First-principles data

- In2AsP [Imma]: DFT-HSE06 (remark: doubtful: it includes the strain energy of another functional's geometry) enthalpy of formation -0.04 eV atom⁻¹
- Y2SbO2 [I4/mmm]: BEEF-vdW enthalpy of formation -2.76 eV atom⁻¹
- Sr2Ir4InGe3 [P-4m2]: DFT-r2SCAN enthalpy of formation -0.59 eV atom⁻¹
- Mg2CuAl [P63/mmc]: MS-PBEl enthalpy of formation -0.08 eV atom⁻¹
- NbAu7 [Fm-3m]: DFT-HSE06 enthalpy of formation 0.20 eV atom⁻¹
- VHfTaS6 [R-3], R-3-ordered, unlike-pair fraction 100%: r2SCAN+D3(BJ) enthalpy of formation -1.41 eV atom⁻¹
- Ir2VAl [Fm-3m]: DFT-r2SCAN enthalpy of formation -0.68 eV atom⁻¹
- InSnBi [I4mm]: SCAN+rVV10 (remark: doubtful: it relaxed to a cell whose proportions differ from the given one's by over 8%) enthalpy of formation 0.13 eV atom⁻¹
- Ga4Bi3N [Pm-3m]: LAK enthalpy of formation 0.77 eV atom⁻¹
- LaNiBi [P63/mmc]: DFT-PBEsol enthalpy of formation -0.64 eV atom⁻¹
- Ag2SnSbTe4 [P2/m]: PET-OMat-S (machine-learned potential) enthalpy of formation -0.14 eV atom⁻¹
- Sc6LuGaO [F-43m]: LAK (remark: doubtful: it includes the strain energy of another functional's geometry) enthalpy of formation -0.73 eV atom⁻¹
- ordered Ga0.5Al2.5BN4 [P3m1]: WC (remark: doubtful: it includes the strain energy of another functional's geometry) enthalpy of formation -1.30 eV atom⁻¹
- Si7GeSn6 [Imm2]: DFT-r2SCAN enthalpy of formation 0.15 eV atom⁻¹
- rock-salt ScP [Fm-3m]: DFT-r2SCAN enthalpy of formation -1.70 eV atom⁻¹ [experiment: formation enthalpy = -343 kJ/mol (298 K, Knudsen effusion at 1767-2209 K)]
- BaCu2AlS4 [I-42m]: DFT-r2SCAN enthalpy of formation -1.13 eV atom⁻¹